DFT results

Yb₈Si₁₁ in No. 44 by r²SCAN+rVV10 → density 7.35 g/cm³, energy above competing phases 5 meV/atom, cohesive energy 4.41 eV/atom, states at Fermi level 0.80 per eV per atom
F–Si(O)–Si–Br dimers by VASP (PBE, half hole) → Si 2p shift of the right atom 0.54 eV
alpha-SnSe in Pnma by r²SCAN+rVV10 → formation energy -0.48 eV/atom; vs observed: formation enthalpy = -86.4 kJ/mol, or -0.448 eV/atom
Heusler Cu2ZrAl in Fm-3m, (100) surface by DFT-PBE → surface energy 1.80 J/m2
SrPtP in P-6m2, (10-11) surface by DFT-r2SCAN → surface energy 0.83 J/m2
OV⁰ (side Ge) in 3C-SiC at strain ε = (−1, −1, 0)% and isotopic abundances of 0.7% ¹³C and 1% ²⁹Si by our DFT code (PBE, 216 sites) and PyCCE → nuclear memories per centre 0.189, Ramsey time T2* 3.87 µs, Hahn-echo time T2 3.36 ms
RbHo3Al10C10 in P-3m1, (0001) surface by DFT-r2SCAN (remark: 4f levels left out) → semilocal ionisation energy 2.03 eV, semilocal electron affinity 1.67 eV
(100) B2 HfOs surface by DFT-r2SCAN → work function 3.34 eV
B-doped Si (10^19.4 cm⁻³) grown at 1200 °C by VASP (PBEsol with hybrid band edges) → log10 of the holes per cm³ 19.40, acceptor level 0.0274 eV, log10 of the solubility per cm³ 19.95, supersaturation -0.278 eV
Re₃Se₄Br in No. 14 by r²SCAN+rVV10 → volume 24.9 Å³/atom; vs observed: volume = 24.55 Å³/atom (diffraction)
TiSi2N4 in P-3m1 by DFT-HSE06 → calculated least direct gap 2.73 eV
Ni3Al2Si in Cmmm, interstitial H by DFT-r2SCAN → binding energy of one added H atom -0.77 eV, volume that one added H atom takes up 3.0 Å³, change of the cell's net moment with one H atom added 0.00 μB
TbCo₂P₂ in No. 139 by DFT-r2SCAN (remark: 4f moments left out; the magnetic order is undecided) → largest atomic moment 0.86 μB, magnetisation 0.00 T, size of the spin polarisation at Fermi level 0.0 %, lead of parallel spins over the best other order -2 meV per magnetic atom
ZnTe grown at 620 °C (anion share 1) with Ag at a doping level of 10^16.9 cm⁻³ by HSE (33% exact exchange) defect energies in mass action (remark: an upper limit) → log10 of the compensating charge per cm³ 12
rock salt BaPo, K_Ba by r²SCAN+rVV10, against HSE06's band edges → defect's deepest level, from the nearer band edge 0.09 eV, defect's donor level, below the conduction-band bottom 2.06 eV, dopant's acceptor level above the valence-band top 0.09 eV
Ba₂AlTaO₆ in No. 225 by DFT-r2SCAN → shear modulus 105 GPa, Young's modulus 264 GPa